Simulation summary

Crystal, Symmetry, System, Theory, Remark, Result, lab value
PbO, P4/nmm, -, r2SCAN, -, unit-cell parameter a 3.987 Å; c-axis length 5.333 Å, "a = 3.978, c = 5.026 Å (300 K, diffraction)"
chalcopyrite ZnSiP2, I-42d, -, r2SCAN+D4, -, formation enthalpy -0.41 eV per atom, formation enthalpy = -123.9 kJ/mol
wurtzite BeO, P6_3mc, -, AM05, without LO-TO splitting, top zone-centre optical mode 866 1/cm, "highest zone-centre phonon = 1097 cm⁻¹ (bromellite, Raman)"
tetragonal Ta5Si3, -, -, vdW-DF-cx, -, mean atomic volume 15.7 Å³/atom, volume = 15.44 Å³/atom (diffraction)
Ba2V4Te3O18, C2/c, -, B3LYP, it relaxed far from the starting structure, unit-cell parameter a 20.670 Å; cell parameter along the b axis 5.953 Å; c-axis length 14.966 Å; lattice parameter β 99.44 °, -
CoBr2, P-3m1, -, HSE06, -, mean atomic volume 28.5 Å³/atom, -
CsCuS6, P-1, -, optB88-vdW, -, unit-cell parameter a 7.134 Å; cell parameter along the b axis 10.718 Å; c-axis length 11.236 Å; lattice angle α 74.58 °; lattice parameter β 86.74 °; angle between the a and b axes 78.43 °, -
K3Mo10O30, C2/m, -, PBE+D3, -, formation enthalpy -2.00 eV per atom, -
Rb3Nb2AsSe11, Cc, -, revPBE, -, formation enthalpy -0.72 eV per atom, -
NaSi3BO8, P-1, -, r2SCAN+D4, -, bulk modulus 78 GPa, "bulk modulus = 69.8 GPa (triclinic feldspar, B ordered in T1o, single crystal, 300 K, high-pressure single-crystal X-ray diffraction)"
V2AlC MAX phase, P6_3/mmc, -, vdW-DF-cx, -, c33 336 GPa; c44 156 GPa; c66 137 GPa, -
GdPd3, Pm-3m, -, r2SCAN0, -, Gd spin moment 7.05 Bohr magnetons, -
brownmillerite-type Sr2Co2O5, Ima2, -, vdW-DF2, -, net magnetic moment μ 0.12 μ_B/atom, -
tetragonal BiOI, P4/nmm, -, r2SCAN+D3, -, mean atomic volume 24.6 Å³/atom, volume = 24.16 Å³/atom (diffraction)
Dy4GaSbS9, Aea2, -, LDA, -, unit-cell parameter a 13.225 Å; cell parameter along the b axis 13.471 Å; c-axis length 13.747 Å, "a = 13.476, b = 13.81, c = 14.011 Å (293 K, diffraction, on the paper's own axes)"
rock salt CaSe, -, -, r2SCAN, -, atomization energy per atom 4.63 eV per atom, cohesive energy = 776 kJ/mol (heats of formation)
filled skutterudite EuRu4Sb12, -, -, "r2SCAN+rVV10, corrected for spin-orbit coupling", -, formation enthalpy -0.37 eV per atom, -
Pb5Ge3O11, P3, -, r2SCAN+D3, -, G (polycrystalline average) 24.1 GPa; aggregate Young's modulus 60.1 GPa; orientation-averaged Poisson's ratio 0.246; c11 69.5 GPa; c12 25.0 GPa; c13 18.3 GPa, "shear modulus = 23.82 GPa (trigonal, single crystal, 298 K, Hill average of single-crystal constants, adiabatic, ultrasonic pulse), Poisson's ratio = 0.248 (trigonal, single crystal, 298 K, Hill average of single-crystal constants, adiabatic, resonance), C11 = 68 GPa (298 K, ultrasonic), C12 = 25.2 GPa (298 K, ultrasonic pulse superposition), C13 = 17.9 GPa (298 K, ultrasonic pulse superposition)"
BaFeF4, Cmc21, -, revPBE, -, ion-clamped dielectric constant 2.62, -
pyrite-type SiAs2, Pa-3, -, revPBE, -, unit-cell parameter a 6.133 Å, a = 6.023 Å (diffraction)
AsSeI, P2_1/c, -, BEEF-vdW, it relaxed far from the starting structure, formation enthalpy -0.17 eV per atom, -
tetragonal zircon BiVO4, I4_1/amd, -, B3LYP, -, bulk modulus 114 GPa, BiVO4 (C2/c): bulk modulus = 150 GPa
NdGaO3, Pnma, -, r2SCAN+D4, the highest polar mode's, TO(Γ) frequency 606 1/cm, -
KEuPSe4, P2_1/m, -, BLYP, -, unit-cell parameter a 7.195 Å; cell parameter along the b axis 7.181 Å; c-axis length 9.428 Å; lattice parameter β 106.14 °, "a = 6.847, b = 6.952, c = 9.044 Å (crystal structure refinement, on the paper's own axes)"
K3B6O10Br, R3m, -, revPBE, -, unit-cell parameter a 10.290 Å; c-axis length 9.249 Å, "a = 10.115, c = 8.859 Å (single crystal)"
LaRu4Sb12, Im-3, -, r2SCAN+rVV10, -, formation enthalpy -0.42 eV per atom, -
rutile-type RuO2, -, -, vdW-DF3-opt2, "the same as without the splitting, since it is a metal in vdW-DF3-opt2", highest Γ phonon frequency (with NAC) 705 1/cm, -
vacancy-ordered double perovskite Cs2TeBr6, -, -, r2SCAN, -, formation enthalpy -1.24 eV per atom, -
InNbO4, P2/c, -, r2SCANh, -, G (polycrystalline average) 70.9 GPa; aggregate Young's modulus 189 GPa; orientation-averaged Poisson's ratio 0.333; c11 280 GPa; c12 157 GPa; c13 160 GPa, -
BiO(IO3), Pca2_1, after r2SCAN+rVV10 structural relaxation, HISS, -, calculated band gap E_g 4.14 eV, "optical gap = 3.27 eV (indirect, hydrothermal photocatalyst powder, UV-vis diffuse reflectance Tauc)"
half-Heusler DyNiSb, -, -, rVV10, -, mean atomic volume 21.8 Å³/atom, volume = 20.92 Å³/atom (diffraction)
cubic Laves phase ZrCr2, -, -, vdW-DF2, -, Cr spin moment 0.00 Bohr magnetons, -